At the vdW-DF2, Reuss's bound, as under hydrostatic pressure level, dolomite CaMg(CO3)2 (R-3) shows a bulk modulus of 87 GPa. When it is measured, the bulk modulus is 94 GPa (single crystal, single-crystal X-ray compression).
At the SCAN level, MgO shows a bulk modulus of 175 GPa. Measurements on it find a bulk modulus of 160 GPa (cubic).
At the rVV10 level, dimorphite (As₄S₃) shows a bulk modulus of 14 GPa. As measured, As4S3 (Pnma) has a bulk modulus of 17 GPa (dimorphite, static compression).
At the AFQMC, under hydrostatic pressure level, buetschliite (K₂Ca(CO₃)₂) (geometry: r2SCAN) (remark: in a supercell of 11 atoms, carried to the infinite crystal by the RPA) shows a bulk modulus of 54 GPa. Measurements on it find a bulk modulus of 48.8 GPa (single crystal, 298 K, single-crystal synchrotron XRD in helium to 6 GPa).
According to r²SCAN0, ReB₄ (P6₃/mmc) has a bulk modulus of 343 GPa.
At the LDA, Reuss's bound, as under hydrostatic pressure level, paraelectric SbSI shows a bulk modulus of 24 GPa.
According to revPBE+D3, garnet-type Co₃Al₂Si₃O₁₂ (remark: D3 may have made this false) has a bulk modulus of 172 GPa.
At the BLYP, Reuss's bound, as under hydrostatic pressure level, antigorite (Mg₄₈Si₃₄O₈₅(OH)₆₂) shows a bulk modulus of 42 GPa.
According to PBE+D3, V₆O₁₃ (C2/m) has a bulk modulus of 173 GPa.
According to HSE06, hexagonal close-packed Tl has a bulk modulus of 31 GPa. In experiments on it, the bulk modulus is 36.6 GPa (piston-cylinder compression).
At the vdW-DF2 level, eta-TiNi₃ (P6₃/mmc) shows a bulk modulus of 162 GPa.
At the r2SCAN level, wurtzite-derived BeSiN₂ shows a bulk modulus of 235 GPa.
According to vdW-DF2, Reuss's bound, as under hydrostatic pressure, calcite CaCO₃ (R3̄c) has a bulk modulus of 74 GPa. When it is measured, the bulk modulus is 67 GPa (powder, synchrotron X-ray diffraction to 1.75 GPa).
According to PBE+D3, akimotoite (MgSiO₃) has a bulk modulus of 199 GPa. Measurements on it find a bulk modulus of 212 GPa (ilmenite structure, 298 K, adiabatic).
At the PBE0, Reuss's bound, as under hydrostatic pressure level, zircon-type LuPO₄ shows a bulk modulus of 149 GPa. Measurements on it find a bulk modulus of 184 GPa (powder, high-pressure X-ray diffraction).
At the vdW-DF2 level, zinc-blende InP (F-43m) shows a bulk modulus of 47 GPa. Experiment gives it a bulk modulus of 71.1 GPa (zincblende, single crystal, 300 K, from measured elastic constants, ultrasonic wave velocities).
At the B3LYP level, B1 CsF shows a bulk modulus of 21 GPa. As measured, CsF (Fm-3m) has a bulk modulus of 25 GPa (295 K, average of room-temperature measurements in Landolt-Börnstein).
At the MS2 level, NaCaB5O6(OH)6·5H2O (P-1) shows a bulk modulus of 35 GPa.
At the optB86b-vdW level, NaOsO3 (Pnma) shows a bulk modulus of 160 GPa. As measured, it has a bulk modulus of 152 GPa (orthorhombic perovskite, synchrotron XRD compression to 41 GPa).
According to LDA, NaCl-type KBr has a bulk modulus of 20 GPa. Experimentally, it has a bulk modulus of 14.8 GPa.
According to PBE+U, CoSb3 (Im-3) has a bulk modulus of 83 GPa. In the lab, it shows a bulk modulus of 84 GPa (skutterudite).
According to PBEsol, Reuss's bound at 300 K, on the crystal relaxed again in that, CrVO4-type InVO₄ has a bulk modulus of 75 GPa. Experiment gives it a bulk modulus of 69 GPa (CrVO4-type).
At the PET-OMAD, Reuss's bound at 300 K, on a structure that the potential relaxed and DFT didn't level, wolframite-type InTaO₄ shows a bulk modulus of 172 GPa. Measurements on InTaO4 (P2/c) find a bulk modulus of 179 GPa (powder, X-ray diffraction under pressure).
At the RPBE, Reuss's bound, as under hydrostatic pressure level, alunite (KAl₃(SO₄)₂(OH)₆) shows a bulk modulus of 26 GPa.
At the r²SCANh level, AlB2-type ZrB₂ shows a bulk modulus of 248 GPa. As measured, it has a bulk modulus of 215 GPa (AlB2 type).
At the vdW-DF-cx level, szomolnokite (FeSO₄·H₂O) (C2/c) shows a bulk modulus of 51 GPa. As measured, it has a bulk modulus of 45 GPa (high-pressure diffraction).
According to r²SCAN0, chalcopyrite CuInSe2 (I-42d) has a bulk modulus of 62 GPa. In the lab, it shows a bulk modulus of 62 GPa (chalcopyrite).
At the r²SCAN0 level, AlB2-type TiB₂ shows a bulk modulus of 280 GPa. Experiment gives it a bulk modulus of 251 GPa (298 K, adiabatic).
According to PBEsol, Reuss's bound at 300 K, on the crystal relaxed again in that, B1 NaF has a bulk modulus of 42 GPa. When it is measured, the bulk modulus is 46.5 GPa (rocksalt, 293 K).
At the BLYP level, filled skutterudite PrFe₄P₁₂ shows a bulk modulus of 126 GPa.
At the r²SCAN, Reuss's bound at 300 K level, BeAlSiO4(OH) (P21/c) shows a bulk modulus of 152 GPa. Experimentally, it has a bulk modulus of 159 GPa (euclase, single crystal, isothermal, pressure derivative assumed 4, static compression).
According to r²SCAN+D3, K (Im-3m) has a bulk modulus of 4 GPa. Experiment gives it a bulk modulus of 3.2 GPa (experimental value quoted from Kittel's table).